Calculated properties

Mn_Sc in Sc6MoO12 [R-3] (1 in 18) was studied in HSE, where its substitution energy equals 4.84 eV.

Cs3RbIr2Cl2Br10 [Pmm2] was studied in PET-OMat-S (machine-learned potential), where its bulk modulus equals 9 GPa.

Within r2SCAN+rVV10, neutral v_Na in NaNiSO4F [C2/c] (32-atom cell) (remark: not the ground state) is found to have a calculated widest DOS gap near the Fermi level E_F of 2.196 eV and a calculated E_LUMO − E_HOMO of 0.063 eV.

Within r²SCAN, neutral v_Ge in Mg2AgGeTe4 [I-42m] (32-atom cell) is found to have an average outward relaxation of the first-neighbor shell around the defect of -0.265 Å and a maximum displacement of a host atom from its unrelaxed position of 1.276 Å.

Within r²SCAN, Ni_Cu in CsNpCuS3 [Cmcm] (1 in 6) (remark: doubtful: it includes the strain energy of another functional's geometry) is found to have a substitution energy of 0.45 eV.

Neutral v_Pd (site 2 of 2) in ordered PdSe0.5S1.5 [Pc] (24-atom cell, from the pure elements) was studied in DFT-LDA (remark: doubtful: it includes the strain energy of another functional's geometry), where its E_f equals 1.96 eV.

Neutral Ni_Pt in WPtNi2 [I-4m2] (36-atom cell) was studied in HSE, where its D(E) averaged from about 0.4 eV below to about 0.4 eV above E_F equals 0.462 states/eV per atom.

Cl_Br in PdSe6Br2 [P-1] (1 in 6) was studied in rVV10, where its substitution energy equals -0.09 eV.

Within HSE, neutral v_Nb (site 1 of 2) in edgarite (Nb3FeS6) (40-atom cell) is found to have a net spin magnetic moment per cell of 17.25 μ_B and a highest spin magnetic moment among all atomic sites of 3.697 μ_B.

Within DFT-LDA, neutral v_P (site 2 of 2) in In6NP2As3 [P1] (24-atom cell, from the pure elements) (remark: doubtful: it includes the strain energy of another functional's geometry) is found to have an E_f of 2.16 eV.

In the lab, Fe3Pt (Pm-3m) shows an ordered moment of 2.7 μB (for Fe). Within BEEF-vdW, L12 Fe3Pt is found to have a D(E) averaged from about 0.4 eV below to about 0.4 eV above E_F of 1.109 states/eV per atom, an electron spin polarization in an energy window around E_F of -44.63 % and a highest spin magnetic moment among all atomic sites of 2.639 μ_B.

HfIrIn(10-10) surface [P-62m] (22.1 Å film) was studied in r2SCAN+SOC, where its WF equals 4.27 eV.

A neutral Sn vacancy in ZrSnPtS6 [Cm] (36-atom cell, from the pure elements) was studied in r2SCAN+rVV10, where its E_f equals 4.17 eV.

Within HSE, Pt substituting for Ir in CaZrIr4Si4 [P4/mmm] (1 in 12) is found to have a D(E) averaged from about 0.4 eV below to about 0.4 eV above E_F of 0.213 states/eV per atom.

The (010) surface of Pb2SnS3 [Imm2] (8.8 Å film) was studied in DFT-LDA (remark: doubtful: it includes the strain energy of another functional's geometry), where its E_surf equals 0.42 J m⁻².

The (110) surface of MgScZrIr [F-43m] (4.7 Å film) was studied in HSE (remark: doubtful: the k-mesh, or the interpolation on it, may be too coarse), where its WF equals 4.03 eV.

The (001) surface of PbTe2 [Pnnm] (9.5 Å film) was studied in BEEF-vdW, where its electron affinity equals 4.05 eV.

Within GGA-PBEsol, Mn2FeNi [I-4m2] (remark: doubtful: a reported test of magnetic order or of stability may not show what is said of it) is found to have a highest spin magnetic moment among all atomic sites of 2.005 μ_B.

Within GGA-PBEsol, Pb_Au in A15 Ti3Au (1 in 8) is found to have a D(E) averaged from about 0.4 eV below to about 0.4 eV above E_F of 1.036 states/eV per atom.

Within HSE, Zn substituting for Pd in ZrRhPdAu [Pmmm] (1 in 8) (remark: doubtful: it includes the strain energy of another functional's geometry) is found to have a substitution energy of 2.10 eV.

Within PBEsol+DMFT, VIn2Ga2 [Fmmm] is found to have a largest long-lived d-shell local moment in the paramagnetic state of 0.666 μ_B, a largest instantaneous d-electron local moment of 1.947 μ_B and a ratio of the quasiparticle effective mass to the band mass of 1.479.

Neutral Pt_Rh in Y2RhPt5 [Pbam] (32-atom cell) was studied in r²SCAN, where its average outward relaxation of the first-neighbor shell around the defect equals 0.013 Å and its maximum displacement of a host atom from its unrelaxed position equals 0.021 Å.

The (10-10) surface of La6In2Al [P-62m] (14.6 Å film) was studied in r2SCAN+SOC, where its WF equals 2.68 eV.

Zr substituting for La (15-fold site) in LaPtSn2 [P21/m] (1 in 8) was studied in HSE, where its D(E) averaged from about 0.4 eV below to about 0.4 eV above E_F equals 0.294 states/eV per atom.

Au4Cu [I4/m] was studied in PET-OMat-S (machine-learned potential), where its cell volume per atom equals 16.9 A^3/atom.

Within r²SCAN, Au2Cu3In [P-62m] is found to have a cell volume per atom of 15.3 A^3/atom.

A neutral Cu vacancy in CsCuC2 [P42/mmc] (32-atom cell, from the pure elements) was studied in r2SCAN+D3(BJ)-ATM, where its E_f equals 3.47 eV.

Within HISS+SOC, In6Al2PtO8 [Fm-3m] is found to have a Poisson's ratio from the Hill-averaged bulk and shear moduli of 0.310, a speed of sound (longitudinal, polycrystalline) of 5.892 km s⁻¹, a S-wave velocity of the polycrystalline material of 3.092 km s⁻¹ and an elastic Debye temperature θ_D of 425.4 K.

Cd substituting for Cr in AgCrTiS4 [P2/m] (1 in 4) was studied in r²SCAN, where its substitution energy equals 2.57 eV.

Y11ScPd2Ni2 [P1] (middle pair) was studied in GGA-PBEsol, where its E(pair) − E(isolated defects) equals -0.085 eV.

Within r²SCAN, neutral Sc_i in Sc8FeCu2 [C2/m] (33-atom cell, from the pure elements) is found to have an E_f of 2.43 eV.

Within r²SCAN, Sr5MgZn2 [Fmmm] is found to have a D(E) averaged from about 0.4 eV below to about 0.4 eV above E_F of 1.064 states/eV per atom.